Simulation summary

CsGeO6I [P312]; HSE06 hybrid DFT; calculated minimum vertical band gap 4.848 eV
FeIn3 [P42/mnm]; mBEEF (remark: doubtful: a missing or small moment may come from starting with too little spin, or none); calculated minimum vertical band gap 0.651 eV
OsO4 [I-42m]; DFT-LDA; calculated minimum vertical band gap 3.281 eV
BeZn4Se3Te2 [Imm2]; DFT (PBEsol); calculated minimum vertical band gap 1.203 eV
GaAl2P3 [P3m1], P = 0.5 GPa; HSEsol; calculated minimum vertical band gap 2.975 eV
KCaBr3 [Cmcm], -0.75% biaxial strain parallel to (001); HSE06 hybrid DFT; calculated minimum vertical band gap 5.670 eV; E_strained − E_unstrained 0.406 meV atom⁻¹; ⟨σ∥⟩ (tension positive) -0.267 GPa
HfS2 [Pbca]; revM06; calculated minimum vertical band gap 3.674 eV
NaK3ZrSe4 [P-43m], cell parameters taken from NaAg3ZrSe4; r²SCAN0; calculated minimum vertical band gap 3.480 eV
zinc blende SiGe [F-43m]; HSE06 hybrid DFT; calculated minimum vertical band gap 2.498 eV
hexagonal CdTe; HSEsol; calculated minimum vertical band gap 1.551 eV [observed: CdTe (wurtzite, P63mc): band gap = 1.53 eV (nanostructure, micro-photoluminescence)]
In2BP3 [I-4m2]; TASK; calculated minimum vertical band gap 0.858 eV
Ge3Si [Pmma], -1.5% biaxial strain in the (010) plane; HSE06 hybrid DFT; calculated minimum vertical band gap 0.898 eV
Zr2GeSnO8 [I-4]; DD-RSH-CAM; calculated minimum vertical band gap 6.625 eV
CsRhSe2 [P-3m1]; HSEsol; calculated minimum vertical band gap 2.076 eV
LiIrO2 [P-3m1]; TPSSh; calculated minimum vertical band gap 2.813 eV
Mg4BiPN6 [Cm]; LAK; calculated minimum vertical band gap 2.237 eV